Computed values

AgInSiTe4 [Cmcm] | r2SCAN+rVV10 | mean atomic volume 31 Å³ per atom
MgPtSi [Pnma] | PBE | mean atomic volume 16 Å³ per atom
HfVNiRh5 [P4/mmm] | r²SCAN | mean atomic volume 14 Å³ per atom
F6Na3Tl [R3] | r²SCAN | mean atomic volume 14 Å³ per atom
Pd5Sr [P6/mmm] | r²SCAN | mean atomic volume 19 Å³ per atom [measured: volume = 18.66 Å³/atom (diffraction)]
BiYZr [I4/mmm] | r2SCAN+rVV10 | mean atomic volume 26 Å³ per atom
B8F2Nb5 [R-3m] | r²SCAN | mean atomic volume 11 Å³ per atom
CaMg5B4 [P-6m2] | r²SCAN | mean atomic volume 15 Å³ per atom
Li2O4W(IV) | r²SCAN | mean atomic volume 10 Å³ per atom [measured: volume = 10.36 Å³/atom (diffraction)]
MgO4Pu [Cmmm] | r²SCAN | mean atomic volume 12 Å³ per atom
LiCaMgGa [F-43m] | PBEsol | mean atomic volume 20 Å³ per atom
KNaB2O4 [P1] | r²SCAN | mean atomic volume 13 Å³ per atom
La3Pt2Si [Cmcm] | r²SCAN | mean atomic volume 26 Å³ per atom
BeS4Zn3 [Pm] | r²SCAN | mean atomic volume 18 Å³ per atom
BaInPb2Zn [I4mm] | r²SCAN | mean atomic volume 30 Å³ per atom
InPt2Se3 [R-3m] | r2SCAN+rVV10 | mean atomic volume 23 Å³ per atom
GeNiPt2 [Fmmm] | r²SCAN | mean atomic volume 14 Å³ per atom
Sr(PF6)Cl [P4/nmm] | r²SCAN | mean atomic volume 15 Å³ per atom
GaNb2V3 [Amm2] | r²SCAN | mean atomic volume 15 Å³ per atom